How well do first-principles methods describe EuAuAs (P63/mmc)?

Lattice constant a
- calculated, PBEsol: 4.417 Å
- expt.: 4.445 Å